Simulation summary

Compound; Symmetry; observed; Method; Mean atomic volume [Å³ per atom]
rhombohedral AgCrSe2; R3m; volume = 20.74 Å³/atom (300 K, diffraction); DFT-r2SCAN; 21.2